Task: estimate the SevenNet-0 (machine-learned potential) result for Mn3FeTe4 (P-3m1).
Answer: formation energy -0.1 eV per atom

Task: estimate the PBEsol result for the (11-20) surface of NiFe (R-3m) (6.2 Å film).
Answer: mean distance to the nearest neighbour 2.399 Å, distance between the film's outermost nuclei 4.886 Å and shortest distance between two atoms 2.355 Å

Task: estimate the revTPSS result for Cd₆HgSe₈Zn (No. 1) (remark: doubtful: it includes the strain energy of another functional's geometry).
Answer: formation energy -0.5 eV per atom

Q: What does LDA give for the (101̄0) Hg₂Na surface (No. 191) (film thickness 13.5 Å)?
A: The work function is 4.2 eV.

Q: What does PBEsol give for Cd on the Al site (CdAl) in AlBMo MAB phase (1/10 substitution)?
A: The substitution energy is 1.6 eV.

Q: What does revPBE give for the (0001) hexagonal lanthanum sesquioxide surface (No. 164) (film thickness 18.6 Å)?
A: The electron affinity is 1.2 eV.
Measurements on La2O3 (P-3m1) find an electron affinity of 1.9 eV.

Q: What does PET-OMat-S (machine-learned potential) give for a sheet of V3ReS8?
A: The formation energy is -0.9 eV per atom.

Task: estimate the optB88-vdW result for Zn on the Ga site (ZnGa) in BGaP₂ (No. 160) (biaxially strained by +1% in the (0001) plane ({111} in cubic notation), substituted fraction 1/7) (remark: doubtful: it includes the strain energy of another functional's geometry).
Answer: substitution energy 0.5 eV

Task: estimate the PBE0@PBE result for the (100) Al₄As₂GaP₃ surface (No. 44) (film thickness 5.9 Å).
Answer: electron affinity 4.6 eV

Task: estimate the HSE06 result for the (101̄0) R8 elemental silicon surface (H-passivated thin film, t = 3.4 Å).
Answer: calculated smallest direct gap 3.571 eV
In experiments on bulk Si (Fd-3m), the smallest direct gap is 3.3 eV (approximate direct optical transition threshold).

Q: What does PBEsol give for O2-lithium cobalt dioxide (No. 186)?
A: The formation energy is -1.6 eV per atom.
Experimentally, LiCoO2 (R-3m) has a formation enthalpy of -678.1 kJ/mol, or -1.757 eV/atom (powder, 298 K, high-temperature oxide melt drop solution calorimetry).

Task: estimate the PET-MAD-S 1.6+D3(BJ) (machine-learned potential) result for ordered HgTe₀.₅Se₀.₅ (No. 115).
Answer: highest zone-centre vibration of the computed cell 162.7 cm⁻¹ and energy of mixing from HgTe and HgSe in the F-43m structure 9.826 meV/atom